DFT results

Ni3(AsO4)2 [Cmce] / r2SCAN+U, by a search for non-collinear orders / total magnetization from a noncollinear calculation: 0.00 μB per formula unit
cadmium indium telluride [R-3m], (0001) surface plane / r2SCAN+rVV10 / workfunction: 5.6 eV
Cu2In2Te3S [C2] / r2SCAN+rVV10 / net spin moment: 0.0 μ_B/atom
Li3SbS4 [Pmn21] / HSE06 hybrid DFT / calculated band gap: 3.4 eV
ThFe2Co3 [Cmmm], (110) surface plane / r2SCAN meta-GGA / non-dissociative H2 adsorption energy with the r2SCAN functional: -0.20 eV
TiRhZn [P63/mmc] / r2SCAN meta-GGA / atomic volume: 14 Å^3/atom
sodium metasilicate [Cmc21] / HSE06+D3 / atomic volume: 12 Å^3/atom; vs experiment: volume = 12.58 Å³/atom (diffraction)
La7LuAg8O16 [P-1], (1-12) surface / r2SCAN meta-GGA / surface energy per unit area: 0.6 J m-2